Simulation summary

Task: estimate the DFT (PBEsol) result for hexagonal K$_{2}$CuNbO$_{4}$ (#187).
Answer: near-Fermi-level density of states (DOS, window half-width ≈ 0.2 eV) 0.187 states/eV per atom

Q: What does LAK give for MnSn2 (I4/mcm)?
A: The near-Fermi-level density of states (DOS, window half-width ≈ 0.2 eV) is 0.461 states/eV per atom, the spin polarization P close to the Fermi level is -21.16 % and the max. atomic spin moment m$_{s}$ is 3.053 Bohr magnetons.
Experimentally, it has an ordered moment of 2.33 μB (for Mn, neutron diffraction).

Task: estimate the SevenNet-l3i5 (machine-learned potential) result for tetragonal Ce$_{3}$HfO$_{8}$ (#123).
Answer: formation energy per atom -3.4 eV atom⁻¹

Task: estimate the DFT (PBE) result for tetragonal GeSb$_{2}$Se$_{4}$ (#119) (remark: without LO-TO splitting).
Answer: highest optical phonon frequency at Γ 129 1/cm

Task: estimate the HSE06@PBE result for GeSi5N8 (Pm).
Answer: calculated smallest valence-to-conduction band gap at the same k-point 5.682 eV

Task: estimate the DFT (r2SCAN) result for Cs2CuAlBr6 (Fm-3m).
Answer: lowest optical phonon frequency at Γ (imaginary shown as negative) -38.71 1/cm

Task: estimate the AM05 result for rhombohedral Ga$_{3}$Al$_{2}$P$_{3}$As$_{2}$ (#160).
Answer: cell volume per atom 22 Å^3/atom

Q: What does revPBE give for tetragonal AgGa$_{2}$ (#139)?
A: The near-Fermi-level density of states (DOS, window half-width ≈ 0.2 eV) is 0.398 states/eV per atom and the avg. Fermi velocity v$_{F}$ is 10.84 10⁵ m/s.

Task: estimate the PET-OMAD-S (machine-learned potential) result for orthorhombic In$_{2}$GaN$_{2}$As (#44).
Answer: compression modulus 101 GPa

Task: estimate the PET-OMat-S (machine-learned potential) result for AlB2-type NbB2 (P6/mmm).
Answer: compression modulus 263 GPa

Task: estimate the LAK result for hexagonal YScH$_{6}$O$_{6}$ (#174).
Answer: formation energy per atom -2.1 eV atom⁻¹

Q: What does DFT (PBE) give for As2FeAlO6 (R3m)?
A: The electron effective mass is 2.92 m₀.

Q: What does SevenNet-0 (machine-learned potential) give for trigonal ZnIn$_{6}$GeN$_{8}$ (#156)?
A: The elastic modulus C$_{44}$ is 46.09 GPa.

Q: What does DFT (PBEsol) give for orthorhombic TiGe$_{3}$O$_{8}$ (#71)?
A: The calculated band gap E$_{g}$ is 1.5 eV.

Task: estimate the MACE-MPA-0 (machine-learned potential) result for hexagonal Fe$_{7}$Al$_{2}$Ga$_{2}$ (#187) (remark: without LO-TO splitting).
Answer: highest optical phonon frequency at Γ 384 1/cm

Q: What does DFT (r2SCAN) give for trigonal Al$_{8}$P$_{2}$As$_{3}$Sb$_{3}$ (#156)?
A: The formation energy per atom is -0.5 eV atom⁻¹.

Task: estimate the DFT (PBEsol) result for cubic Laves phase YIr$_{2}$ (-1% (001) biaxial strain).
Answer: lowest optical phonon frequency at Γ (imaginary shown as negative) 54.21 1/cm

Task: estimate the DFT (PBEsol) result for monoclinic ZnCd$_{2}$Hg$_{3}$S$_{3}$Te$_{3}$ (#8).
Answer: cell volume per atom 28 Å^3/atom

Q: What does DFT (PBEsol) give for tetragonal PbHfO$_{3}$ (#99) (constrained to the PbTiO$_{3}$ lattice)?
A: The average distance from each atom to its closest neighbor is 2.068 Å and the ⟨d$_{NN}$⟩ (Hf site, 5-fold coordination) is 1.973 Å.

Task: estimate the DFT (PBE) result for TaMo6 (Fmmm) (+3% uniaxial strain along [010]).
Answer: lattice parameter a 3.165 Å, b 4.648 Å, c-axis lattice parameter 31.04 Å, theoretical density 11.01 g/cm3, average distance from each atom to its closest neighbor 2.709 Å and shortest center-to-vertex distance in the Mo coordination polyhedron 2.694 Å

Task: estimate the r2SCAN+D3(BJ)-ATM result for InGaS2 (R3m).
Answer: electron effective mass 0.20 m₀

Q: What does DFT (LDA) give for trigonal MoSTe (#156) (+0.5% (0001) biaxial strain)?
A: The near-Fermi-level density of states (DOS, window half-width ≈ 0.4 eV) is 0.124 states/eV per atom.

Q: What does PET-OMat-S (machine-learned potential) give for LiNiP (P4/nmm)?
A: The formation energy per atom is -0.6 eV atom⁻¹.

Task: estimate the PBE+rVV10L result for Ge2BiSb3Te8 (Cm) (remark: doubtful: the gap is so narrow that the bands may be crossed or inverted).
Answer: calculated band gap E$_{g}$ 0.1 eV